Calculations on NbHf3CN3 (Pm-3m) with AM05 yield a volume of 11.4 Å³ per atom.
Calculations on erbium orthoaluminate (ErAlO3) (R-3c) with SevenNet-0 (machine-learned potential) yield a volume of 10.2 Å³ per atom.
Calculations on In3Ga5Se5S3 (P3m1) with HSE06+D3(BJ) yield a volume of 24.2 Å³ per atom.
Calculations on Ti3Ta2NbV3Ru3 (Cmm2) with GGA-PBEsol yield a volume of 14.8 Å³ per atom.
With PET-OMat-S (machine-learned potential), we obtain for CuPt3 (P4/mmm) a volume of 14.7 Å³ per atom.
Calculations on ordered In0.5Ga0.5As0.75Sb0.25 (P3m1) (-1% biaxial strain in the (0001) plane) with r²SCAN yield a volume of 26.8 Å³ per atom.
With r²SCAN, we obtain for ordered In0.75Ga0.25As (P-4m2) a volume of 27.0 Å³ per atom.
Experiment gives CuGaSe2 (I-42d) a volume of 21.76 Å³/atom (293 K, diffraction). Calculations on CuGaSe2 (P-4m2) with GGA-PBEsol yield a volume of 21.5 Å³ per atom.
With MACE-MPA-0 (machine-learned potential), we obtain for MgSrBaB2O6 (Cm) a volume of 12.6 Å³ per atom.
Calculations on SnPbAg2S2Se2 (C2) with SevenNet-0 (machine-learned potential) yield a volume of 27.0 Å³ per atom.
With r²SCAN+D4, we obtain for ordered Sb0.5As0.5Bi3 (R3m) a volume of 34.0 Å³ per atom.
Calculations on MoZr5N6 (P-6m2) with MS-PBEl yield a volume of 11.7 Å³ per atom.
With GGA-PBEsol, we obtain for ordered PdNiGe0.5Si0.5 (P4mm) a volume of 12.8 Å³ per atom.
Calculations on ordered Ba0.5Sr0.5Si2 (Immm) with r²SCAN+D3(BJ)+SOC yield a volume of 23.8 Å³ per atom.
Calculations on ZrHfGe2O8 (Immm) (at 5 GPa) with HSE yield a volume of 10.8 Å³ per atom.
Calculations on CdZn3SeTe3 (Amm2) (-0.5% biaxial strain in the (010) plane) with r²SCAN yield a volume of 28.4 Å³ per atom.
With r²SCAN+D3(BJ)-ATM, we obtain for C2ClNO (P-1) (at 3 GPa) a volume of 14.3 Å³ per atom.
With HSE, we obtain for RhIrHfSc (F-43m) a volume of 17.0 Å³ per atom.
With BEEF-vdW, we obtain for In3RhIrTi3 (P-6) a volume of 18.1 Å³ per atom.
With PET-OMat-S (machine-learned potential), we obtain for GaPt6Hf (P4/mmm) a volume of 15.9 Å³ per atom.
With SevenNet-0 (machine-learned potential), we obtain for CaGeIn4Se8 (R3m) a volume of 28.9 Å³ per atom.
Calculations on Cu4YMg (F-43m) with MS-B86bl yield a volume of 15.4 Å³ per atom.
Calculations on HfNi2Si2 (I4/mmm) (at 10 GPa) with HSE yield a volume of 12.7 Å³ per atom.
Calculations on NaRbTeBr4Cl2 (C2) with HSE yield a volume of 38.0 Å³ per atom.
With r²SCAN, we obtain for ordered Al0.8Ga0.2P0.8As0.2 (Imm2) a volume of 20.9 Å³ per atom.
Experimentally, GaTi2 (P63/mmc) has a volume of 16.15 Å³/atom (diffraction). Calculations on GaTi2 (P63/mmc) with MS2 yield a volume of 15.8 Å³ per atom.
Calculations on SnZrHfS6 (Cm) with r²SCAN+D3(BJ) yield a volume of 22.9 Å³ per atom.
Experimentally, RuLaSi (P4/nmm) has a volume of 20.92 Å³/atom (diffraction). With BEEF-vdW, we obtain for RuLaSi (P4/nmm) a volume of 21.5 Å³ per atom.
Calculations on MgZn3S4 (P-43m) with PET-OMat-S (machine-learned potential) yield a volume of 20.9 Å³ per atom.
Calculations on BeZn2Te3 (Cmc21) with r²SCAN+D3(BJ)-ATM yield a volume of 26.1 Å³ per atom.
Calculations on AgBaO2 (Cmmm) with r²SCAN yield a volume of 16.7 Å³ per atom.
Experiment gives Cr2Ti (P63/mmc) a volume of 14.05 Å³/atom (diffraction). With LDA, we obtain for Cr2Ti (Fd-3m) a volume of 12.6 Å³ per atom.